PBEsol gives Ga1 Ni2 Sb1 Zr2 (I-42d) a calculated band-gap energy of 0.60 eV. HSE06 gives Cu3 Ir2 Pt1 (P-6m2) (+1.5% biaxial strain parallel to (0001)) a calculated band-gap energy of 0.00 eV. HSE06 gives Fe1 Ni1 Se2 (P-4m2) (remark: not the ground state) a calculated band-gap energy of 0.00 eV. HISS+SOC gives Au1 Mg1 Rb1 S2 (Cmme) a calculated band-gap energy of 3.17 eV. r²SCAN predicts that Al3 In1 N3 P1 (Pm) ((001) plane strained biaxially by -2.25%, remaining dimensions unchanged) has a calculated band-gap energy of 0.24 eV. HSE06 gives Cd1 In1 Li1 Se3 (Cm) ((001) plane strained biaxially by +2.4%, remaining dimensions unchanged) a calculated band-gap energy of 1.94 eV. r²SCAN gives WPd3 (I4/mmm) (on the lattice of NbPd3) a calculated band-gap energy of 0.00 eV. In experiments on Si0.8Ge0.2 (alloy, amorphous), the optical gap is 1.62 eV (film, hydrogenated (a-Si1-xGex:H), glow discharge). GW (G0W0@r2SCAN) predicts that GeSi4 (I-4m2) (at 1.5 GPa) has a calculated band-gap energy of 1.12 eV. In experiments on Ag2 Ge1 S4 Zn1 (phase not stated), the band gap is 2.5 eV (powder). LDA gives Ag2 Ge1 S4 Zn1 (Pc) a calculated band-gap energy of 0.92 eV. DD-RSH-CAM+SOC predicts that Ba1 Pb3 Se4 (Cmmm) (in the SrPb3Se4 lattice) has a calculated band-gap energy of 0.44 eV. LDA predicts that F6 H3 K2 Na1 (C2/m) has a calculated band-gap energy of 6.66 eV. PBEsol gives Au2 O2 Sr1 (I4_1/amd) a calculated band-gap energy of 1.19 eV. HSE06 gives Al1 B1 Se4 Zn1 (I-4) a calculated band-gap energy of 3.26 eV. B1WC predicts that Ba1 Sr4 Te5 (C2/m) has a calculated band-gap energy of 2.35 eV. HSE06 gives RbGaSbH (P3m1) a calculated band-gap energy of 1.36 eV. r²SCAN gives C1 Ga1 Sc2 (P6_3/mmc) a calculated band-gap energy of 0.00 eV. HSE06+D3(BJ) predicts that AlTe (R3m) (at 3 GPa) has a calculated band-gap energy of 1.05 eV. As measured, CuAl0.5Ga0.5Se2 (alloy) has a band gap of 2.21 eV (single crystal, 10 K, from A exciton series, wavelength-modulated reflectivity). DD-RSH-CAM gives Al1 Cu2 Ga1 Se4 (I-4) a calculated band-gap energy of 2.30 eV. r²SCAN gives Ni2 Sb1 Sn1 (P-6m2) a calculated band-gap energy of 0.00 eV. HSE06 predicts that Rb3NaAuICl2 (Pm) has a calculated band-gap energy of 3.54 eV. When Cd0.5Zn0.5S0.5Se0.5 (wurtzite, P63mc) is measured, the band gap is 2.43 eV (film, 300 K, optical transmission). SCAN0 predicts that Cd1 S1 Se1 Zn1 (P3m1) (-0.8% biaxial strain parallel to (0001)) has a calculated band-gap energy of 3.11 eV. PBEsol+DMFT predicts that half-Heusler TaRuSb has a calculated band-gap energy of 0.69 eV. HSE06 gives Ba4 Lu1 O10 Y3 (Cm) ((010) plane strained biaxially by -3%, remaining dimensions unchanged) a calculated band-gap energy of 4.13 eV. BEEF-vdW predicts that As4 Be1 Ge2 Mg1 (I-42m) has a calculated band-gap energy of 0.00 eV. vdW-DF2 predicts that In1 Sc2 Te2 Y1 (P4mm) has a calculated band-gap energy of 0.00 eV. PBEsol0 predicts that Ag1 Cs1 F4 Rb2 (Imm2) has a calculated band-gap energy of 4.69 eV. HSE06+D3 gives Sr2TeI2 (P-3m1) a calculated band-gap energy of 3.56 eV. HSE06 predicts that Ga4P2AsSb (P3m1) has a calculated band-gap energy of 0.29 eV. DD-r2SCANH predicts that Ba3 Bi2 Se6 (R-3m) (in the Sr3Bi2Se6 lattice) has a calculated band-gap energy of 1.21 eV. Hartree-Fock predicts that sodium tetrachloromercurate (Na2HgCl4) (Cmmm) has a calculated band-gap energy of 11.02 eV. HSEsol predicts that IrAg5 (Cmmm) has a calculated band-gap energy of 0.00 eV. HISS predicts that Ge2 Pb3 Si2 Sn1 (C2) has a calculated band-gap energy of 0.00 eV.